Crystal; Symmetry; Case; Method; Average volume per atom [A^3/atom]; observed
tetragonal Cs1 Nb1 O3; P4mm; -; r²SCAN; 18.1; Cs1 Nb1 O3 (P21/c): volume 18.67 Å³/atom (diffraction)
tetragonal ordered Sc0.25In0.25Al0.5N; P-4m2; (001)-plane biaxial strain: +2.4%; GGA-PBEsol; 12.7; -
trigonal Hf1 Mo1 S3 Te1; P3m1; -; r²SCAN+D3(BJ); 21.3; -
Bi7Sb; R3m; -; HSE; 35.6; -
monoclinic Cs1 Ge1 Rb1 S4 Th1; P2/m; -; r²SCAN+SOC; 29.4; -
HfZr2; P6/mmm; -1% biaxial strain in the (0001) plane; r²SCAN; 22.3; -
rhombohedral Au1 O3 Ta1; R-3c; -; r²SCAN; 12.2; -
TiTaRe2; Pmmm; -; LDA; 15.1; -